According to PBE, AgAl [R-3m] has a cell volume per atom of 17 Å³ per atom. In the lab, it shows a volume of 17.18 Å³/atom (diffraction). According to MACE-MPA-0 (machine-learned potential), ordered KTa0.5Nb0.5O3 [C2] has a cell volume per atom of 17 Å³ per atom. According to PBE+U, Na4V7NiO16 [Pm] has a cell volume per atom of 11 Å³ per atom. According to r2SCAN, Mg3Sb2P4 [P-43m] (+1.2% biaxial strain in the (001) plane) has a cell volume per atom of 26 Å³ per atom.